At the r²SCAN level, the (11-1) face of MgTeO4 (P2/c) shows a surface energy γ of 0.97 J m-2.

At the r2SCAN+rVV10 level, Ba2Ca2As2O (I4/mmm) shows a K_0 of 51 GPa.

At the r²SCAN level, the (110) face of Hf3GeO8 (I-42m) shows a surface energy γ of 1.65 J m-2.

According to PBEsol+DMFT at 600 K with a fixed double counting, paramagnetic, Nb4V2Si5 (Ibam) has a PM-state E_gap (DMFT) of 0.0 eV, a m*/m_band (DMFT) of 1.16, a γ_DMFT per f.u. of 19.1 mJ/(mol K²), a largest equal-time local moment ⟨m_z²⟩^(1/2) from dynamical mean-field theory (DMFT) of 1.84 Bohr magnetons and a maximum persistent local magnetic moment along one axis in the paramagnetic state (DMFT) of 0.20 Bohr magnetons.

According to HSE06, CuZn2InSe4 (I-42m) has a calculated direct gap E_g^dir of 1.44 eV.

According to r2SCAN+rVV10, CaSnSe2 (R-3m) has a volume per atom of 26.8 Å^3/atom.

At the the RPA on formation and cohesion (on r2SCAN's orbitals) level, CaBeAsF (P4/nmm) (remark: from grey As) shows a RPA formation energy of -2.04 eV/atom.

According to r²SCAN, strontium thiocyanate (Sr(SCN)2) (C2/c) has a volume per atom of 19.2 Å^3/atom. Experiment gives it a volume of 19.12 Å³/atom (diffraction).

At the r²SCAN level, manganese iron boride (MnFeB2) (P21/m) shows a total magnetic moment per atom of 1.04 μB per atom. Measurements on MnFeB2 (alloy, Pnma) find a saturation moment per atom of 0.6816 μB (magnetometry).

At the r²SCAN level, Ba2(BO3)Br (P-3m1) shows a formation energy from the elements of -2.96 eV/atom.

According to r2SCAN+U, barium hexaferrite (BaFe12O19) (P63/mmc) has an elastic shear modulus of 81.3 GPa and a Young's modulus E of 212 GPa. In the lab, it shows a Young's modulus of 180 GPa (ceramic, 296 K, sintered magnet).

According to r²SCAN, barium phosphide (Ba3P14) (P21/c) has a formation energy from the elements of -0.63 eV/atom.